Calculated properties

Q: What does r2SCAN give for Mg2Zn2SSe3 [Pm]?
A: The formation enthalpy is -1.19 eV per atom.

Q: What does MACE-MPA-0 (machine-learned potential) give for orthorhombic Ni3In3Sb2 [Pmm2, no. 25]?
A: The formation enthalpy is 0.03 eV per atom.

Task: estimate the PBEsol+D3 result for hexagonal Ca6GaN5 [P63/mcm, no. 193] (remark: doubtful: it includes the strain energy of another functional's geometry).
Answer: formation enthalpy -1.20 eV per atom

Q: What does PBE give for ScBN2 [P3m1]?
A: The formation enthalpy is -0.70 eV per atom.

Task: estimate the PBE result for 3C-SiC.
Answer: formation enthalpy -0.27 eV per atom
As measured, it has a formation enthalpy of -65.3 kJ/mol, or -0.338 eV/atom (cubic, beta, 298.15 K).

Task: estimate the PBEsol result for rhombohedral V2CO [R-3m, no. 166].
Answer: formation enthalpy -1.27 eV per atom

Q: What does PBEsol give for rhombohedral Ag2MgC2O6 [R-3, no. 148]?
A: The formation enthalpy is -1.36 eV per atom.

Q: What does MACE-MPA-0 (machine-learned potential) give for ScLa2InO6 [R3]?
A: The formation enthalpy is -3.16 eV per atom.

Task: estimate the r2SCAN result for trigonal HfTi2N3 [P-3m1, no. 164].
Answer: formation enthalpy -1.96 eV per atom

Task: estimate the PBE result for In3Cu5O4 [C2].
Answer: formation enthalpy -0.43 eV per atom

Task: estimate the PBEsol+D3(BJ) result for rhombohedral Ga5P3As2 [R3m, no. 160].
Answer: formation enthalpy -0.32 eV per atom

Q: What does rVV10 give for orthorhombic CdSn5Se6 [Cmm2, no. 35] (remark: doubtful: it includes the strain energy of another functional's geometry)?
A: The formation enthalpy is -0.28 eV per atom.

Q: What does MACE-MPA-0 (machine-learned potential) give for cubic MoAu7 [Im-3m, no. 229]?
A: The formation enthalpy is 0.28 eV per atom.

Task: estimate the r2SCAN result for tetragonal LiHg2Si2 [P4/mbm, no. 127].
Answer: formation enthalpy 0.27 eV per atom

Q: What does PET-OMat-S+D3(BJ) (machine-learned potential) give for monoclinic MgCdCu4Si2Se8 [Pm, no. 6]?
A: The formation enthalpy is -0.41 eV per atom.

Task: estimate the PET-OMat-S (machine-learned potential) result for vacancy-ordered double perovskite Cs2SnBr6 [Fm-3m].
Answer: formation enthalpy -1.41 eV per atom

Q: What does RPBE give for trigonal Cd2SSe [P3m1, no. 156] (ordered, space group P3m1, 33% unlike pairs)?
A: The formation enthalpy is -0.65 eV per atom.

Q: What does SCAN give for monoclinic Pt3RuGe2Si2 [Pm, no. 6] (remark: doubtful: it includes the strain energy of another functional's geometry)?
A: The formation enthalpy is -0.71 eV per atom.

Q: What does r2SCAN give for orthorhombic PbS [Cmcm, no. 63] (remark: doubtful: it includes the strain energy of another functional's geometry)?
A: The formation enthalpy is -0.66 eV per atom.
Experiment gives PbS (Fm-3m) a formation enthalpy of -100.4 kJ/mol (298 K).

Task: estimate the PBEsol result for tetragonal W6RhPt [P4/mmm, no. 123].
Answer: formation enthalpy 0.05 eV per atom

Task: estimate the LAK result for monoclinic Pb2SeTe [Cm, no. 8] (remark: doubtful: it includes the strain energy of another functional's geometry).
Answer: formation enthalpy -0.52 eV per atom

Task: estimate the PBE result for tetragonal Lu2PN [P4/mmm, no. 123].
Answer: formation enthalpy -1.38 eV per atom

Q: What does r2SCAN give for ZrWSn2S8 [C2/m]?
A: The formation enthalpy is -0.77 eV per atom.

Task: estimate the PBE result for PbSi2N4 [Cc].
Answer: formation enthalpy -0.06 eV per atom

Task: estimate the RPBE result for orthorhombic ZrTiSi2 [Cmmm, no. 65] (remark: doubtful: it includes the strain energy of another functional's geometry).
Answer: formation enthalpy -0.45 eV per atom

Task: estimate the TPSS result for monoclinic InGa3AlPAs4 [Cm, no. 8] (remark: doubtful: it includes the strain energy of another functional's geometry).
Answer: formation enthalpy -0.35 eV per atom

Q: What does PBE+D3(BJ) give for Mo2Se3Te [P3m1]?
A: The formation enthalpy is -0.56 eV per atom.

Task: estimate the PBE+D4 result for monoclinic BiTeI [P21/c, no. 14] (remark: doubtful: it includes the strain energy of another functional's geometry).
Answer: formation enthalpy -0.45 eV per atom
Experimentally, BiTeI (P3m1) has a formation enthalpy of -82.58 kJ/mol, or -0.2853 eV/atom (298 K, EMF data of Aliev and Babanly 2008).

Task: estimate the optB88-vdW result for trigonal Pt3S2Se4 [P-3m1, no. 164] (remark: doubtful: it includes the strain energy of another functional's geometry).
Answer: formation enthalpy -0.38 eV per atom

Task: estimate the LDA result for monoclinic W2Mo2SeTe7 [Pm, no. 6] (remark: doubtful: it includes the strain energy of another functional's geometry).
Answer: formation enthalpy -0.19 eV per atom

Q: What does PET-MAD-S 1.6 (machine-learned potential) give for monoclinic SnGeGaSb3Se8 [Pm, no. 6] (remark: doubtful: it includes the strain energy of another functional's geometry)?
A: The formation enthalpy is -0.14 eV per atom.

Task: estimate the LDA result for a two-dimensional crystal of Re3WS4Se4.
Answer: formation enthalpy -0.41 eV per atom